DFT results

We ran DFT (PBE) on MnP-type NiSi (Pnma, no. 62) (remark: doubtful: it includes the strain energy of another functional's geometry) and found that its ΔHf is -0.46 eV atom⁻¹. Experimentally, it has a formation enthalpy of -86.3 kJ/mol, or -0.447 eV/atom. We ran AM05 on NbMoC₂ (P-3m1, no. 164) (remark: doubtful: it includes the strain energy of another functional's geometry) and found that its ΔHf is -0.07 eV atom⁻¹. We ran PBE+D3 on Na₄AgCl₅ (Immm, no. 71) (remark: doubtful: it includes the strain energy of another functional's geometry) and found that its ΔHf is -1.66 eV atom⁻¹. We ran DFT (PBE) on MgCdZn₂O₄ (Amm2, no. 38) and found that its ΔHf is -1.59 eV atom⁻¹.